Computed values

ErNbC2 (space group No. 166) was studied in LDA (VWN), where its total density of states (TDOS) at EF equals 2.666 states/eV per atom, its mean magnitude of the group velocity on the Fermi surface equals 0.666 10⁵ m/s, its spin polarization ratio near the Fermi energy equals -92.55 % and its largest on-site spin moment equals 2.725 Bohr magnetons.
Within LDA, CuZr (space group Pm-3m) is found to have a density of electronic states g(E) within roughly 0.2 eV on either side of the Fermi level of 1.279 states/eV per atom and a mean magnitude of the group velocity on the Fermi surface of 3.242 10⁵ m/s.
Within PET-OMat-S (machine-learned potential), Fe3Ge (space group No. 221) is found to have a softest optical mode frequency at q = 0 (negative if unstable) of 173.9 cm⁻¹.
SnSi4C5 (space group P3m1) (-3.6% biaxial strain in the (0001) plane, other dimensions held) was studied in PET-OMat-S (machine-learned potential) (remark: without LO-TO splitting), where its top zone-centre optical mode equals 946 cm⁻¹.
TlBiSe2 (space group No. 166) (biaxially strained by -2.4% in the (0001) plane) was studied in PBEsol, where its computed band gap equals 0.0 eV.
Within r2SCAN, Na2CO3 (space group No. 12) (biaxially strained by +1% in the (010) plane) is found to have an effective mass of electrons of 0.62 m_e.
Within PBEsol, Ca6CAs2Te (space group No. 123) is found to have a volume of 31 Å³/atom.
Within LDA, CdGeN2 (space group No. 160) (at p = 12 GPa) is found to have a computed band gap of 0.0 eV.
MoFeB2 (space group No. 109) was studied in r2SCAN, where its net spin moment equals 0.5 μB/atom.
Within PBEsol, L12 NbRu3 (-2.4% (001) biaxial strain, out-of-plane dimension fixed) is found to have a density of electronic states g(E) within roughly 0.2 eV on either side of the Fermi level of 1.018 states/eV per atom, a mean magnitude of the group velocity on the Fermi surface of 5.223 10⁵ m/s, a total energy per atom referenced to zero strain of 36.80 meV/atom and a mean in-plane stress σ∥ (positive = tensile) of -17.83 GPa.
SiC (space group P3m1) was studied in SevenNet-l3i5 (machine-learned potential), where its C44 equals 16.21 GPa and its isotropic Poisson ratio (VRH) equals 0.377. In experiments on SiC (phase not stated), the Poisson's ratio is 0.14 (ceramic grade SiC-3).
polar orthorhombic ZrO2 was studied in PBEsol (remark: doubtful), where its effective mass of electrons equals 1.80 m_e.
In2AlN3 (space group Cmc21) (-3% uniaxial strain along [010]) was studied in HSE06, where its computed band gap equals 2.0 eV.
Within SevenNet-0 (machine-learned potential), Sr2InNbO6 (space group No. 123) is found to have a ΔEf of -2.5 eV per atom.
Within r2SCAN+D3(BJ), SbI3 (space group No. 173) (uniaxial strain ε = -1.2% along [11-20]) is found to have a cell parameter along the c axis of 7.200 Å, a theoretical density of 4.828 g/cm³, a mean NN distance of 2.803 Å, a min. I–1NN distance of 2.802 Å, a maximum distance from I to its first-shell neighbors of 3.467 Å and an average Poisson strain of 0.291 %. Experiment gives unstrained SbI3 (hexagonal, R-3) a density of 4.85 g/cm³ (297 K).
MoIrSi (space group No. 216) was studied in optB88-vdW, where its softest optical mode frequency at q = 0 (negative if unstable) equals 238.4 cm⁻¹.
TaPd5 (space group No. 216) (at the lattice parameters of HfPd5) was studied in r2SCAN, where its density of electronic states g(E) within roughly 0.2 eV on either side of the Fermi level equals 0.505 states/eV per atom.
Within PBE+U, Hg2TiMnO6 (space group No. 123) is found to have a net spin moment of 0.3 μB/atom.
Within PET-OMAD-S+D3(BJ) (machine-learned potential), In5P2As2Sb (space group No. 44) (biaxially strained by +3% in the (001) plane) is found to have a total energy per atom referenced to zero strain of 9.475 meV/atom and a mean in-plane stress σ∥ (positive = tensile) of 1.757 GPa.
Within r2SCAN+rVV10, MgCuO2 (space group Amm2) is found to have a computed band gap of 0.0 eV.
cubic Heusler Mn3Ga (alternating spin-up and spin-down (110) planes) was studied in LDA, where its density of electronic states g(E) within roughly 0.4 eV on either side of the Fermi level equals 1.375 states/eV per atom and its largest on-site spin moment equals 1.476 Bohr magnetons. Experiment gives Mn3Ga (I4/mmm) an ordered moment of 3 μB (powder, for Mn, neutron diffraction).
K2TaNbO6 (space group No. 123) ([100], [001] shear strain component = +2.4%) was studied in PBEsol, where its softest optical mode frequency at q = 0 (negative if unstable) equals -172.3 cm⁻¹, its average electronic part of the relative permittivity equals 6.026 and its directionally averaged long-wavelength refractive index equals 2.455. When KTa0.5Nb0.5O3 (alloy) is measured, the refractive index is 2.275 (film, at 488 nm).
Within rev-vdW-DF2, cubic Laves phase CaPt2 is found to have a density of electronic states g(E) within roughly 0.2 eV on either side of the Fermi level of 0.707 states/eV per atom.
Within r2SCAN, TaW3Ag (space group No. 8) (uniaxial strain ε = +1% along [001]) is found to have a total energy per atom referenced to zero strain of 1.697 meV/atom and a tension-positive uniaxial stress of 3.281 GPa.